compound, space group, system, functional, result, experiment
Ra3MoO6, "R-3, #148", -, r2SCAN, theoretical density 8.02 g cm⁻³; formation energy ΔEcp relative to the most competing phases 8 meV per atom; cohesive energy per atom 5.37 eV atom⁻¹, -
VP2O7, P-1, -, PBE, cell volume per atom 9.6 A^3/atom, VP2O7 (P21): volume = 12.38 Å³/atom (diffraction)
Mn3Ti3O8, "P222_1, #17", -, PBEsol+DMFT at 600 K, share of the density of states projected onto magnetic ions at the poorer edge of that gap 82 %, -
KLi2WO3F3, "P2_1/m, #11", -, r2SCAN+rVV10, net magnetic moment μ 0.00 μB per atom, -
KCu4Se3, "P4/mmm, #123", -, rev-vdW-DF2, theoretical density 5.68 g cm⁻³; formation energy ΔEcp relative to the most competing phases 15 meV per atom; DOS at the Fermi level 0.37 per eV per atom, -
BeAs2, "I4_1/amd, #141", -, r2SCAN, cell volume per atom 18.8 A^3/atom, -
LaThO2N, "P3m1, #156", -, DD-r2SCANH with spin-orbit coupling, computed bandgap 3.80 eV, -
Cs4Cr6S7, P-6m2, -, r2SCAN+rVV10, computed bandgap 0.41 eV, -
U4O11, "Cmmm, #65", -, r2SCAN+U, net magnetic moment μ 0.00 μB per atom, -
S6O, P21, -, r2SCAN+D4, theoretical density 2.17 g cm⁻³; formation energy ΔEcp relative to the most competing phases 102 meV per atom, -
CsMnFeTe3, "C2/m, #12", -, r2SCAN+rVV10, energy by which FM order is favored over the best competing order -336 meV per magnetic atom, -
RbTaN2, "I-42d, #122", -, PBE, formation enthalpy -0.90 eV atom⁻¹, -
Cs2FeF7, "Fm-3m, #225", -, PBE+U, cell volume per atom 19.7 A^3/atom, -
monoclinic gallium(III) selenide, -, -, r2SCAN+rVV10, theoretical density 5.08 g cm⁻³; formation energy ΔEcp relative to the most competing phases -25 meV per atom; cohesive energy per atom 3.53 eV atom⁻¹, Ga2Se3 (phase not stated): cohesive energy = 3.37 eV per atom (heats of formation)
Tl2CuScBr6, "Fm-3m, #225", -, DD-r2SCANH with spin-orbit coupling, DD-r2SCANH minimum direct gap minus fundamental gap 0.00 eV, -
Ti2NbCu, "P4/mmm, #123", -, r2SCAN+rVV10, theoretical density 6.69 g cm⁻³; formation energy ΔEcp relative to the most competing phases 81 meV per atom; cohesive energy per atom 5.19 eV atom⁻¹; DOS at the Fermi level 1.19 per eV per atom, -
rutile-type chromium dioxide, -, -, r2SCAN+U, net magnetic moment μ 0.67 μB per atom, saturation moment per atom = 0.677 μB (extrapolated to 0 K)
Mn5N3, I4/mmm, -, r2SCAN, formation enthalpy -0.51 eV atom⁻¹, -
Mn2CrF6, P42/mnm, -, r2SCAN+U, computed bandgap 1.45 eV, -
Sm3BiN, "Pm-3m, #221", -, PBEsol, theoretical density 9.58 g cm⁻³; DOS at the Fermi level 0.68 per eV per atom, -
ordered CoSe0.75S1.25, "R3, #146", -, r2SCAN, net magnetic moment μ 0.33 μB per atom, -
Sn2PI, "R-3m, #166", -, r2SCAN, cell volume per atom 29.5 A^3/atom, -
KNbCl6 (potassium hexachloroniobate(V)), "P312, #149", -, r2SCAN+rVV10, computed bandgap 2.65 eV, -
Rb2CeBr5, "Pnma, #62", -, r2SCAN+U, theoretical density 4.18 g cm⁻³; formation energy ΔEcp relative to the most competing phases -35 meV per atom, -
CoReO4, "Immm, #71", -, r2SCAN+U+rVV10, net magnetic moment μ 0.00 μB per atom, -
CsCrBr3 (cesium chromium tribromide), "Cmcm, #63", -, r2SCAN+rVV10, cell volume per atom 31.1 A^3/atom, CsCrBr3 (P63mc): volume = 32.44 Å³/atom (diffraction)
Ba2ZnAs2, "Ibam, #72", -, r2SCAN+rVV10, cell volume per atom 30.2 A^3/atom, "volume = 30.14 Å³/atom (200 K, diffraction)"
alpha-diselenium dibromide, -, -, HSE06, computed bandgap 2.32 eV, -
SrMnSi2O6, "C2, #5", -, r2SCAN+U, maximum local moment m_max 4.21 Bohr magnetons; magnetisation μ0M 0.00 T; energy by which FM order is favored over the best competing order -14 meV per magnetic atom, -
cubic sodium thiophosphate, -, -, HSE06, computed bandgap 3.39 eV, "Na3PS4 (P-421c): band gap = 4.05 eV (powder, UV-vis diffuse reflectance)"
BeSnO3, "R-3c, #167", -, PBE, cell volume per atom 10.4 A^3/atom, -
Lu2O2Te, "Pnma, #62", treated as non-magnetic, r2SCAN, cell volume per atom 18.6 A^3/atom, -